[rVV10] LaVO4 (lanthanum orthovanadate) (I4_1/a), point defect O_i^0, 48-atom supercell: theoretical largest gap near EF = 2.747 eV, theoretical energy gap between occupied and unoccupied states = 2.747 eV; vs experiment: undoped LaVO4 (monoclinic monazite, P21/c): band gap 3.5 eV (powder)
[HSE] In4TeS3 (Pm), point defect Ge_In (site 3 of 4), 12.5% Ge doping: theoretical largest gap near EF = 0.310 eV, theoretical energy gap between occupied and unoccupied states = 0.000 eV
[PBEsol0] Ca2NH (dicalcium nitride hydride) (Fd-3m), point defect V_Ca^0, 32-atom supercell (remark: doubtful): theoretical largest gap near EF = 1.302 eV
[HSEsol] AgGaSe2 (silver gallium diselenide) (P-4m2): theoretical largest gap near EF = 0.793 eV, theoretical energy gap between occupied and unoccupied states = 0.793 eV; vs experiment: AgGaSe2 (chalcopyrite, I-42d): band gap 1.83 eV (300 K)
[r²SCAN] TeO3 (R-3c), Cr substituting for Te, 1 in 8: theoretical largest gap near EF = 1.288 eV, theoretical energy gap between occupied and unoccupied states = 1.288 eV; vs experiment: undoped TeO3 (VF3-type rhombohedral (phase I, beta-TeO3), R-3c): band gap 3.25 eV (powder)
[r2SCAN+D3(BJ)] Zn4SeTe3 (P-43m), point defect As_Se, substitution level 1/4: theoretical largest gap near EF = 1.624 eV, theoretical energy gap between occupied and unoccupied states = 0.000 eV
[HSE] Sn2TiO4 (P4_2/mbc): theoretical largest gap near EF = 2.057 eV, theoretical energy gap between occupied and unoccupied states = 2.057 eV; vs experiment: optical gap 1.5 eV (roughly, the onset of the photovoltage, at an unstated temperature, by surface photovoltage spectroscopy, on a powder)
[DD-PBE0] Ba3InSe4Cl (I4/mcm), point defect V_Ba^0 (9-fold site), 36-atom supercell: theoretical largest gap near EF = 2.873 eV, largest local magnetic moment (spin contribution) = 0.173 μ_B
[evGW0@r2SCAN] Ba2LaTaO6 (R-3), point defect Hf_Ba, 25% Hf doping: theoretical largest gap near EF = 3.374 eV, theoretical energy gap between occupied and unoccupied states = 1.448 eV
[HSE] TiFeTe (F-43m), Cl substituting for Te, 1 in 16 (remark: doubtful): theoretical largest gap near EF = 0.399 eV, theoretical energy gap between occupied and unoccupied states = 0.399 eV
[r2SCAN+D3(BJ)] SiO2 (silicon(IV) oxide) (P2_12_12_1), point defect Li_Si (site 1 of 2), substitution level 1/8: theoretical largest gap near EF = 4.212 eV, theoretical energy gap between occupied and unoccupied states = 0.536 eV; vs experiment: undoped SiO2 (α-quartz, P3121): band gap 8.9 eV
[r²SCAN] dinickel orthosilicate spinel, point defect Sc_Ni, substitution level 1/16: theoretical largest gap near EF = 2.284 eV, theoretical energy gap between occupied and unoccupied states = 0.000 eV
[HSE] tetragonal SrHfO3 (I4/mcm), Na substituting for Hf, 12.5% Na: theoretical largest gap near EF = 4.660 eV, theoretical energy gap between occupied and unoccupied states = 0.000 eV, M_tot per cell = 3 μ_B, largest local magnetic moment (spin contribution) = 0.404 μ_B; vs experiment: undoped SrHfO3 (cubic perovskite, Pm-3m): band gap 6.1 eV
[evGW@r2SCAN] Ge5Si7 (P-4m2): theoretical largest gap near EF = 0.861 eV, theoretical energy gap between occupied and unoccupied states = 0.861 eV
[r2SCAN0] monoclinic tungstic oxide (P2_1/c), point defect Co_W (site 1 of 2), substitution level 1/8: theoretical largest gap near EF = 3.716 eV, theoretical energy gap between occupied and unoccupied states = 3.716 eV, M_tot per cell = 3 μ_B, largest local magnetic moment (spin contribution) = 0.764 μ_B; vs experiment: undoped WO3 (P21/c): band gap 2.75 eV
[HSE] orthorhombic perovskite strontium tin oxide (Pnma), point defect In_Sn, 12.5% In doping: theoretical largest gap near EF = 3.598 eV, theoretical energy gap between occupied and unoccupied states = 0.000 eV; vs experiment: undoped SrSnO3 (Pnma): band gap 4.0 eV (approximate value)
[HSE] CsCdBr3 (cesium cadmium tribromide) (P6_3/mmc): theoretical largest gap near EF = 4.132 eV, theoretical energy gap between occupied and unoccupied states = 4.132 eV; vs experiment: optical gap 4.1 eV (experimental value quoted from earlier work)
[DFT-LDA] MgCdS2 (Pmmn): theoretical largest gap near EF = 0.878 eV, theoretical energy gap between occupied and unoccupied states = 0.878 eV
[HSE06+D3(BJ)] IOF3 (P212121), Sn substituting for I, 12.5% Sn: theoretical largest gap near EF = 2.597 eV, theoretical energy gap between occupied and unoccupied states = 2.038 eV, M_tot per cell = 1 μ_B, largest local magnetic moment (spin contribution) = 0.201 μ_B
[B3LYP] Li4OsH6 (R-3c), point defect Ru_Os, substitution level 1/4: theoretical largest gap near EF = 4.332 eV, theoretical energy gap between occupied and unoccupied states = 4.332 eV
[HSE] Ga5BAs6 (P1), Si substituting for B, 1 in 4: theoretical largest gap near EF = 0.627 eV, theoretical energy gap between occupied and unoccupied states = 0.000 eV
[HSE] LaLuO3 (Pnma): theoretical largest gap near EF = 6.362 eV, theoretical energy gap between occupied and unoccupied states = 6.362 eV; vs experiment: optical gap 5.6 eV (at an unstated temperature, on a single crystal)
[HSE] zincblende indium monoarsenide (F-43m), point defect Nb_In, 6.25% Nb doping (remark: doubtful): theoretical largest gap near EF = 0.361 eV; vs experiment: undoped InAs (cubic, F-43m): band gap 0.36 eV (300 K)
[AM05] Ge3Si3C8 (R3m): theoretical largest gap near EF = 0.383 eV, theoretical energy gap between occupied and unoccupied states = 0.383 eV